Computed values

crystal, symmetry, case, theory, result, lab value
ScBaGeH, "P-6m2, No. 187", "strontium substituting for barium, 1 out of 8", DFT-r2SCAN, lattice constant a 4.703 Å; lattice constant c 4.739 Å; mean distance from the doped site to its 3 nearest neighbours 2.634 Å; change in volume per atom -1.075 %, -
BaSrF2I2, Imma, -, DFT-PBE, lattice constant a 6.249 Å; lattice constant b 6.257 Å; lattice constant c 18.99 Å, -
Ge3N4, I-43d, "O substituting for N, 1 in 16", DFT-PBEsol, lattice constant a 6.876 Å; mean distance from the doped site to its 3 nearest neighbours 1.935 Å; change in volume per atom 1.717 %, -
β-tin silicon, -, -, DFT-PBEsol, lattice constant a 4.800 Å; lattice constant c 2.603 Å, -
Ga3Al3P5As, P3m1, "Si substituting for P (site 1 of 5), 5% Si", DFT-PBEsol, lattice constant a 3.868 Å; lattice constant c 19.22 Å; mean distance from the doped site to its 4 nearest neighbours 2.399 Å; change in volume per atom 0.365 %, -
Ni2SrGe2, "I4/mmm, No. 139", -, DFT-PBE, lattice constant a 4.200 Å; lattice constant c 10.35 Å; density 6.373 g/cm³; mean distance to the nearest neighbour 2.568 Å; shortest distance between two atoms 2.382 Å, "a = 4.17, c = 10.25 Å"
Zn4S2SeTe, "Pm, No. 6", -, DFT-PBE, lattice constant a 6.606 Å; lattice constant b 4.031 Å; lattice constant c 6.974 Å, -
Zr3HfSi8, "C222, No. 21", "tungsten substituting for zirconium (next to 10 Si and 4 Zr), 11.1% W substitution", DFT-PBE, lattice constant a 5.059 Å; lattice constant b 8.927 Å; lattice constant c 8.624 Å; mean distance from the doped site to its 14 nearest neighbours 2.933 Å; change in volume per atom -1.899 %, -